Calculated properties

Bi(IO3)2Cl (P3); r2SCAN; highest vibration at Γ, without the longitudinal shift 779 cm⁻¹; strongest Raman line between 700 and 1400 cm⁻¹ 764 cm⁻¹; scattering efficiency of the strongest Raman line between 700 and 1400 cm⁻¹ 1122.5 10⁻⁹ per cm and steradian; scattering efficiency of all the Raman lines between 700 and 1400 cm⁻¹, longitudinal ones aside 1351.0 10⁻⁹ per cm and steradian; share of the strongest Raman line between 700 and 1400 cm⁻¹ in the spectrum's area 23 %
hexagonal HgIn₂TaSe₂ (P6̄m2, hexagonal); r²SCAN+rVV10; net moment 0.00 μB per atom
brannerite-type zinc metavanadate; HSE06; calculated least direct gap 3.72 eV [observed: smallest direct gap 2.6 eV (powder, diffuse reflectance)]
SrIn3Ge (I4mm); r2SCAN; energy of formation -0.33 eV per atom
trigonal TaVH₄ (P3m1, trigonal); r2SCAN; largest atomic moment 0.79 μB; magnetisation 0.00 T; size of the spin polarisation at Fermi level 0.0 %; lead of parallel spins over the best other order -15 meV per magnetic atom
Cs2BeMnCl6 (Fm-3m); r²SCAN+rVV10; volume 23.7 Å³ per atom
α-SnSe (Pnma); r²SCAN+rVV10; energy of formation -0.47 eV per atom [observed: formation enthalpy -94.1 kJ/mol (298 K)]
CsAgMoO4 (I-4); r2SCAN (remark: without LO-TO splitting); top optical phonon 890 cm⁻¹
monoclinic AlTaO₄ (aluminum tantalate) (P2/c, monoclinic); r2SCAN; density 7.50 g/cm³; energy above competing phases 8 meV/atom; cohesive energy 7.02 eV/atom [observed: AlTaO4 (alumotantite, Pbcn): density 7.47 g/cm³]
hexagonal osmium monoboride; HSE06; energy of formation -0.32 eV per atom
cubic double perovskite strontium magnesium tungstate; r²SCAN+rVV10; energy of formation -3.08 eV per atom
InSiTe3 (C2/m); rev-vdW-DF2; volume 31.7 Å³ per atom
hexagonal LaN (lanthanum nitride) (P6₃mc, hexagonal); PET-OMat, harmonic, on a structure that the potential relaxed and DFT didn't; lowest optical phonon at Γ (negative if imaginary) by a learned potential 91 cm⁻¹; highest phonon at Γ without the LO shift by a learned potential 388 cm⁻¹; lowest phonon among the waves that double the cell (negative if imaginary) by a learned potential 64 cm⁻¹; most imaginary phonon (negative, or 0 if there is none) by a learned potential 0 cm⁻¹; top of the phonon spectrum by a learned potential 528 cm⁻¹; mean phonon frequency by a learned potential 234 cm⁻¹
tetragonal Sr₄SnS₅ (I4/m, tetragonal); r²SCAN+rVV10; net moment 0.00 μB per atom
orthorhombic CaC₂ (calcium carbide) (Immm, orthorhombic); r²SCAN+rVV10, from the optical spectrum; plasma energy of the free electrons 3.88 eV
tetragonal LiPd₂CuH (P4/mmm, tetragonal); r2SCAN; volume 11.4 Å³ per atom
GaSi2P (R3m); r2SCAN; calculated band gap 0.00 eV
anti-K2NiF4-type K₄OBr₂; PET-MAD, Reuss's bound at 300 K, on a structure that the potential relaxed and DFT didn't; Reuss bulk modulus at 300 K by a learned potential 14.5 GPa
orthorhombic CsLa₂CuTeSe₃ (Cmcm, orthorhombic); r2SCAN; calculated band gap 1.37 eV
orthorhombic RbOH (rubidium hydroxide) (Cmc2₁, orthorhombic); r²SCAN, static, by perturbation theory; static d for like polarisations in the best direction 1.07 pm/V; powder's static d 0.68 pm/V
orthorhombic Lu₃BC₃ (Cmcm, orthorhombic); r²SCAN+rVV10; calculated band gap 0.00 eV
tetragonal Li₃CuCl₄ (I4/mcm, tetragonal); r²SCAN+rVV10; density 2.86 g/cm³; cohesive energy 3.49 eV/atom
orthorhombic Ca₄In₂N (Cmmm, orthorhombic); anisotropic Eliashberg theory in PBEsol; superconducting temperature by anisotropic Eliashberg theory 0.0 K
monoclinic LaBi₂Te₂I₅ (Pm, monoclinic); r2SCAN; density 5.60 g/cm³; energy above competing phases 21 meV/atom; cohesive energy 2.87 eV/atom